Computed values

With r2SCAN meta-GGA, we obtain for MgInGa$_{2}$ (Cmcm) an EFG V$_{zz}$ (Mg) of -0.58 ×10²¹ V/m², an electric field gradient asymmetry η at the magnesium nucleus of 1, a Mg NQCC (absolute value) of 2.78 MHz, a position of the highest-frequency peak in the magnesium NQR spectrum of 0.737 MHz, an EFG V$_{zz}$ (In) of -3.22 ×10²¹ V/m² and an electric field gradient asymmetry η at the indium nucleus of 0.31. With r2SCAN+U, we obtain for Co2GeO4 (R-3m) an EFG V$_{zz}$ (Ge) of -0.108 ×10²¹ V/m², an electric field gradient asymmetry η at the germanium nucleus of 0.68, a Ge NQCC (absolute value) of 0.510 MHz and a position of the highest-frequency peak in the germanium NQR spectrum of 0.082 MHz. With r2SCAN meta-GGA, we obtain for Ba$_{3}$Sr$_{3}$AgIn$_{2}$ (P$\bar{6}$2m) an EFG V$_{zz}$ (Ba) of -3.37 ×10²¹ V/m², an electric field gradient asymmetry η at the barium nucleus of 0.37, a Ba NQCC (absolute value) of 19.2 MHz, a position of the highest-frequency peak in the barium NQR spectrum of 9.83 MHz, an EFG V$_{zz}$ (Sr) of 6.64 ×10²¹ V/m² and an electric field gradient asymmetry η at the strontium nucleus of 0.17. With r2SCAN+rVV10, we obtain for AgInI$_{4}$ (I$\bar{4}$) an EFG V$_{zz}$ (Ag) of 0.33 ×10²¹ V/m², an electric field gradient asymmetry η at the silver nucleus of 0.00, an EFG V$_{zz}$ (In) of 1.13 ×10²¹ V/m², an electric field gradient asymmetry η at the indium nucleus of 0.00, an In NQCC (absolute value) of 21.1 MHz and a position of the highest-frequency peak in the indium NQR spectrum of 3.51 MHz. With r2SCAN meta-GGA, we obtain for Y2AuGe2 (P4/mbm) an EFG V$_{zz}$ (Y) of -3.93 ×10²¹ V/m², an electric field gradient asymmetry η at the yttrium nucleus of 0.89, an EFG V$_{zz}$ (Ge) of -14.1 ×10²¹ V/m², an electric field gradient asymmetry η at the germanium nucleus of 0.10, a Ge NQCC (absolute value) of 66.8 MHz and a position of the highest-frequency peak in the germanium NQR spectrum of 11.1 MHz. With r2SCAN+rVV10, we obtain for Fr2Cu2TiTe4 (C222) an EFG V$_{zz}$ (Te) of 13.7 ×10²¹ V/m² and an electric field gradient asymmetry η at the tellurium nucleus of 0.63. With r2SCAN meta-GGA, we obtain for Sc4AuInC2 (P-6m2) an EFG V$_{zz}$ (In) of -33.5 ×10²¹ V/m², an electric field gradient asymmetry η at the indium nucleus of 0.00, an In NQCC (absolute value) of 625 MHz, a position of the highest-frequency peak in the indium NQR spectrum of 104 MHz, an EFG V$_{zz}$ (C) of 0.61 ×10²¹ V/m² and an electric field gradient asymmetry η at the carbon nucleus of 0.00. Calculations on C$_{5}$H$_{3}$BrOS (P2$_{1}$/c) with r2SCAN+rVV10 yield an EFG V$_{zz}$ (O) of -17.3 ×10²¹ V/m², an electric field gradient asymmetry η at the oxygen nucleus of 0.21, an O NQCC (absolute value) of 10.7 MHz, a position of the highest-frequency peak in the oxygen NQR spectrum of 3.19 MHz, an EFG V$_{zz}$ (S) of 15.7 ×10²¹ V/m² and an electric field gradient asymmetry η at the sulfur nucleus of 0.48. With r2SCAN meta-GGA, we obtain for gadolinium tantalate (GdTaO$_{4}$) (Cmc2$_{1}$) an EFG V$_{zz}$ (Gd) of 26.3 ×10²¹ V/m², an electric field gradient asymmetry η at the gadolinium nucleus of 0.13, a Gd NQCC (absolute value) of 808 MHz, a position of the highest-frequency peak in the gadolinium NQR spectrum of 405 MHz, an EFG V$_{zz}$ (Ta) of 7.77 ×10²¹ V/m² and an electric field gradient asymmetry η at the tantalum nucleus of 0.84. With r2SCAN+rVV10, we obtain for Rb3LaBr6 (P21/c) an EFG V$_{zz}$ (La) of -1.50 ×10²¹ V/m², an electric field gradient asymmetry η at the lanthanum nucleus of 0.96, a La NQCC (absolute value) of 7.49 MHz and a position of the highest-frequency peak in the lanthanum NQR spectrum of 1.45 MHz. Calculations on RbLi6NbO6 (R-3m, rhombohedral) with r2SCAN meta-GGA yield an EFG V$_{zz}$ (Rb) of -4.27 ×10²¹ V/m², an electric field gradient asymmetry η at the rubidium nucleus of 0.00, a Rb NQCC (absolute value) of 13.8 MHz, a position of the highest-frequency peak in the rubidium NQR spectrum of 6.89 MHz, an EFG V$_{zz}$ (Li) of 0.24 ×10²¹ V/m² and an electric field gradient asymmetry η at the lithium nucleus of 0.31. Calculations on lithium aluminate (LiAlO$_{2}$) (P4$_{1}$2$_{1}$2) with r2SCAN meta-GGA yield an EFG V$_{zz}$ (Li) of -0.136 ×10²¹ V/m², an electric field gradient asymmetry η at the lithium nucleus of 0.56, a Li NQCC (absolute value) of 0.132 MHz, a position of the highest-frequency peak in the lithium NQR spectrum of 0.069 MHz, an EFG V$_{zz}$ (Al) of 0.87 ×10²¹ V/m² and an electric field gradient asymmetry η at the aluminum nucleus of 0.69. Experiment gives LiAlO2 (P41212) a field gradient asymmetry of 0.69 (for Li, by nuclear magnetic resonance, on a single crystal), a quadrupole coupling of 0.115 MHz (for Li, for ⁷Li, by nuclear magnetic resonance, on a single crystal) and a field gradient asymmetry of 0.656 (for Al, by nuclear magnetic resonance, on a single crystal). With r2SCAN meta-GGA, we obtain for Rb$_{3}$InSi$_{5}$O$_{12}$(OH)$_{2}$ (Cc) an EFG V$_{zz}$ (In) of -3.67 ×10²¹ V/m², an electric field gradient asymmetry η at the indium nucleus of 0.34, an In NQCC (absolute value) of 68.5 MHz and a position of the highest-frequency peak in the indium NQR spectrum of 11.3 MHz. With r2SCAN+rVV10, we obtain for TiTeS (P3m1) an EFG V$_{zz}$ (Ti) of -1.34 ×10²¹ V/m², an electric field gradient asymmetry η at the titanium nucleus of 0.00, a Ti NQCC (absolute value) of 8.00 MHz, a position of the highest-frequency peak in the titanium NQR spectrum of 1.71 MHz, an EFG V$_{zz}$ (Te) of -21.3 ×10²¹ V/m² and an electric field gradient asymmetry η at the tellurium nucleus of 0.00. Calculations on Y2Pd2Ga (Immm) with r2SCAN meta-GGA yield an EFG V$_{zz}$ (Ga) of -4.21 ×10²¹ V/m², an electric field gradient asymmetry η at the gallium nucleus of 0.86, a Ga NQCC (absolute value) of 17.4 MHz and a position of the highest-frequency peak in the gallium NQR spectrum of 9.73 MHz. Calculations on HfS3 (Cmcm) with r2SCAN+rVV10 yield an EFG V$_{zz}$ (Hf) of -2.52 ×10²¹ V/m², an electric field gradient asymmetry η at the hafnium nucleus of 0.27, a Hf NQCC (absolute value) of 205 MHz and a position of the highest-frequency peak in the hafnium NQR spectrum of 43.6 MHz. With r2SCAN+rVV10, we obtain for In$_{2}$ClF (P2$_{1}$/m) an EFG V$_{zz}$ (Cl) of -2.78 ×10²¹ V/m², an electric field gradient asymmetry η at the chlorine nucleus of 0.03, a Cl NQCC (absolute value) of 5.48 MHz, a position of the highest-frequency peak in the chlorine NQR spectrum of 2.74 MHz, an EFG V$_{zz}$ (F) of -1.50 ×10²¹ V/m² and an electric field gradient asymmetry η at the fluorine nucleus of 0.88. With r2SCAN+rVV10, we obtain for C$_{5}$H$_{5}$NO$_{2}$ (P2$_{1}$2$_{1}$2$_{1}$) an EFG V$_{zz}$ (N) of -4.42 ×10²¹ V/m², an electric field gradient asymmetry η at the nitrogen nucleus of 0.58, a N NQCC (absolute value) of 2.18 MHz and a position of the highest-frequency peak in the nitrogen NQR spectrum of 1.96 MHz. With r2SCAN meta-GGA, we obtain for Y2Al3Sn4 (Cmce) an EFG V$_{zz}$ (Y) of -2.56 ×10²¹ V/m² and an electric field gradient asymmetry η at the yttrium nucleus of 0.43. With r2SCAN meta-GGA, we obtain for YMgRh$_{2}$ (P4/mmm) an EFG V$_{zz}$ (Y) of 2.58 ×10²¹ V/m², an electric field gradient asymmetry η at the yttrium nucleus of 0.00, an EFG V$_{zz}$ (Mg) of -0.13 ×10²¹ V/m², an electric field gradient asymmetry η at the magnesium nucleus of 0.00, a Mg NQCC (absolute value) of 0.613 MHz and a position of the highest-frequency peak in the magnesium NQR spectrum of 0.184 MHz. Calculations on Rb$_{2}$Zn$_{2}$F$_{7}$ (Cmmm) with r2SCAN meta-GGA yield an EFG V$_{zz}$ (Rb) of 0.91 ×10²¹ V/m², an electric field gradient asymmetry η at the rubidium nucleus of 0.00, a Rb NQCC (absolute value) of 2.92 MHz, a position of the highest-frequency peak in the rubidium NQR spectrum of 1.46 MHz, an EFG V$_{zz}$ (Zn) of -2.19 ×10²¹ V/m² and an electric field gradient asymmetry η at the zinc nucleus of 0.70. Calculations on Cu$_{2}$ZrTe$_{2}$S (C2/m) with r2SCAN meta-GGA yield an EFG V$_{zz}$ (Zr) of 4.33 ×10²¹ V/m², an electric field gradient asymmetry η at the zirconium nucleus of 0.01, a Zr NQCC (absolute value) of 18.4 MHz, a position of the highest-frequency peak in the zirconium NQR spectrum of 5.53 MHz, an EFG V$_{zz}$ (S) of 4.80 ×10²¹ V/m² and an electric field gradient asymmetry η at the sulfur nucleus of 0.57. With r2SCAN+rVV10, we obtain for BaSr2SnCl8 (Pmmm) an EFG V$_{zz}$ (Ba) of 0.62 ×10²¹ V/m², an electric field gradient asymmetry η at the barium nucleus of 0.20, a Ba NQCC (absolute value) of 3.52 MHz, a position of the highest-frequency peak in the barium NQR spectrum of 1.77 MHz, an EFG V$_{zz}$ (Sr) of -0.33 ×10²¹ V/m² and an electric field gradient asymmetry η at the strontium nucleus of 0.21. With r2SCAN meta-GGA, we obtain for Sc$_{4}$ZrIn$_{3}$ (I4/mmm) an EFG V$_{zz}$ (Sc) of -0.90 ×10²¹ V/m², an electric field gradient asymmetry η at the scandium nucleus of 0.05, a Sc NQCC (absolute value) of 4.80 MHz, a position of the highest-frequency peak in the scandium NQR spectrum of 1.03 MHz, an EFG V$_{zz}$ (Zr) of 1.28 ×10²¹ V/m² and an electric field gradient asymmetry η at the zirconium nucleus of 0.00.